Simulation summary

| compound | symmetry | system | method | remark | result | observed |
|---|---|---|---|---|---|---|
| TaRuPtNi | Pmmm | - | BEEF-vdW | - | V/N 14.5 Å3/atom | - |
| Mn₂CoGe | F4̄3m | -3% (001) biaxial strain | HSE06 | doubtful: the run may have ended in a false, metastable or unconverged electronic or spin state | magnetic moment per atom 2.25 μB/atom | unstrained Mn2CoGe (F-43m): saturation moment per atom 0.7475 μB (polycrystal, 5 K, SQUID) |
| BaCuAlSi₂ | I4̄m2 | - | v2-sregTM | - | calculated electronic band gap 0.00 eV | - |
| Hf₄Ir₄Bi₃Sb | P4̄3m | - | HSE06 | - | V/N 21.5 Å3/atom | - |
| BaBi₂O₄ | R3̄m | - | optB88-vdW | without LO-TO splitting | ω_max(Γ) 634 cm^-1 | - |
| FrRb₂TaO₄ | I4̄2m | -1% (001) biaxial strain | PBEsol | - | strain energy 0.532 meV per atom; mean in-plane stress (negative in compression) -0.349 GPa | - |
| spinel CdAl2O4 | Fd-3m | - | HSE06 | - | ΔEf -2.54 eV per atom | formation enthalpy -1917 kJ/mol (298 K, Kubaschewski's thermochemical tables) |
| BaNbP2O8 | C2/m | +0.75% uniaxial strain along [100] | r2SCAN | - | a-axis lattice constant 8.481 Å; b-axis length 5.309 Å; lattice parameter c 7.855 Å; theoretical density 3.958 g/cm^3; mean nearest-neighbour (NN) spacing 1.673 Å; minimum first-shell distance around P 1.509 Å | - |